Calculated properties

* AlSc2YN4 in Cm: LDA (remark: doubtful: the gap is so narrow that the bands may be inverted) direction-averaged hole mass mh (harmonic mean) 0.480 m0
* YMn4Ga8 in I4/mmm: PBE net magnetization 0.67 μ_B/atom
* InZnScO4 in R3m: MACE-MPA-0 (machine-learned potential) polycrystalline shear modulus in the Voigt-Reuss-Hill approximation 48.06 GPa, Young's modulus (Voigt–Reuss–Hill average) 128.9 GPa, elastic stiffness constant C11 226.1 GPa, elastic stiffness constant C12 145.1 GPa, elastic stiffness constant C13 82.37 GPa, elastic stiffness constant C33 174.8 GPa
* H2ZnSO5 in P-1, under biaxial strain of -3.6% in the (100) plane, other dimensions fixed: PBEsol+D3(BJ) (remark: doubtful: the differences between the cells may be largely numerical noise or rounding) average electron effective mass 0.47 m0
* ilmenite-type manganese metagermanate in R-3, external pressure of 5 GPa: r²SCAN V/N 10.2 Å³/atom [measured: MnGeO3 (Pbca) at ambient pressure: volume = 12.07 Å³/atom (diffraction)]
* LT-PtTiGe, (111) in-plane biaxial strain of +0.5%: PBEsol unit-cell parameter a 5.932 angstrom, D_calc 10.04 g/cm^3, mean distance to the closest neighbouring atom 2.561 angstrom, shortest center-to-vertex distance in the Pt coordination polyhedron 2.560 angstrom, longest Pt bond length in the first coordination shell 2.571 angstrom, lattice strain perpendicular to the (111) planes -0.387 % [measured: unstrained PtTiGe (F-43m): a = 5.935 Å (powder, diffraction)]
* RuCoNiSi6 in P3m1: PBE enthalpy of formation -0.38 eV atom⁻¹
* CaCu5-type Co5La: PBEsol calculated bandgap 0.00 eV